Simulation summary

Cr₃Se₈ [#148] by DFT (r2SCAN) -> E_form -0.54 eV per atom
CaAuIn₃ [#107] by DFT (r2SCAN) -> electronic density of states N(EF) with SO coupling 0.29 per eV per atom
C₃H₁₀CdNO₇P [#9] by hybrid DFT (HSE06) -> calculated smallest valence-to-conduction band separation at the same k-point 6.63 eV, calculated electronic band gap Eg with SOC included 6.50 eV
CaRhPN [#129] by DFT (r2SCAN) -> g(EF) 0.19 per eV per atom
perovskite sodium magnesium hydride by DFT (r2SCAN) -> bulk/shear modulus ratio 1.31, longitudinal sound velocity vL 7.33 km/s, shear wave velocity 4.51 km/s, mean sound speed 4.97 km/s, characteristic Debye temperature Θ 666 K, amorphous limit of the lattice thermal conductivity 1.8 W/mK
Mn₃O₅F [#31] by r2SCAN+U -> shortest Mn–O distance 1.85 Å, shortest Mn–F distance 2.03 Å
Y₃Ni₃Si [#12] by DFT (r2SCAN) -> ⟨q_Bader⟩(Y) 1.54 e, ⟨q_Bader⟩(Ni) -1.32 e, ⟨q_Bader⟩(Si) -0.68 e
Y₂Ni₂Cu [#15] by DFT (r2SCAN) -> Vzz(Cu) -3.61 ×10²¹ V/m², electric field gradient asymmetry η at the copper nucleus 0.32, magnitude of e²qQ/h at the Cu site 19.2 MHz, frequency of the uppermost Cu NQR line 9.77 MHz
YP₂ [#14] by DFT (r2SCAN) -> abs. cross section per particle volume (small sphere in water, 400–700 nm) 6.7 μm²/μm³, abs. cross section per particle volume (small sphere in water, 700–1350 nm) 1.3 μm²/μm³
BaMgPtAg [#160] by DFT (r2SCAN) -> interband ε2 at 0.5 eV 40, interband ε2 at 0.75 eV 42, interband ε2 at 1 eV 26, interband ε2 at 1.25 eV 21, interband ε2 at 1.5 eV 17, interband ε2 at 2 eV 11
MnAuBr₆ [#12] by hybrid DFT (HSE06) -> calculated VBM–CBM gap 1.24 eV
La₂Mg₃Pt₂Al [#8] by DFT (r2SCAN) -> CIE 1976 lightness 80, a* value -2, yellowness (b*) 1, CIELAB chroma C* 2
Nd3S2Br5 [Pnma] by r2SCAN+rVV10 -> electron effective mass me* along the b direction 1.2 m0, electron effective mass along c 2.6 m0, electron effective mass me* along the a direction 3.5 m0
KTlMo₂O₈ [#164] by hybrid DFT (HSE06) -> calculated VBM–CBM gap 4.69 eV
Ca2Ni2P [C2/c] by DFT (r2SCAN) -> interband ε2 at 3 eV 9.2, interband ε2 at 5 eV 4.7
Hf₂ON₂ [#1] by r2SCAN shifted to the HSE06 gap -> long-wavelength refractive index 2.65, clamped-ion dielectric permittivity ε(∞) 7.04, refractive index at 589 nm 2.85, birefringence in the long-wavelength limit 0.192, birefringence value (Δn) at λ = 589 nm 0.362, photon energy at which the direct absorption coefficient reaches 1 μm⁻¹ 2.36 eV
epsilon-silver vanadium oxide by hybrid DFT (HSE06) -> calculated VBM–CBM gap 1.89 eV; vs experimental value: Ag2V4O11 (C2/m): band gap = 2.0 eV (nanostructure, diffuse reflectance)
Nb2PtSe2S4 [C2/m] by r2SCAN+rVV10 -> EF-referenced center of mass of the occupied S 3p partial DOS -3.60 eV
Na₆WO₆ [#148] by r2SCAN + SOC -> spin-splitting energy ΔE (VB) 0.00 meV, spin-splitting coefficient αVB 0.00 eV Å, spin splitting of the conduction band 0.00 meV, spin-splitting coefficient αCB 0.00 eV Å
MgHf₃N₄ [#221] by DFT (r2SCAN) -> 5d orbital population per Hf atom (occupied states) 2.3, EF-referenced center of mass of the occupied Hf 5d partial DOS -4.96 eV, 2p orbital population per N atom (occupied states) 4.3, EF-referenced center of mass of the occupied N 2p partial DOS -5.29 eV
Fr₂Pb₂Ge₂O₇ [#164] by DFT (r2SCAN) -> atomic volume 20.9 Å³ per atom
Ga₃PTe₃ [#8] by r2SCAN+rVV10 -> atomic volume 27.3 Å³ per atom
Nb₆WPd [#139] by DFT (r2SCAN) -> bulk modulus B 198 GPa
Ca3Au2Al9 [Immm] by DFT (r2SCAN) -> real permittivity ε′ at 633 nm -0.39, Im(ε) at 633 nm 28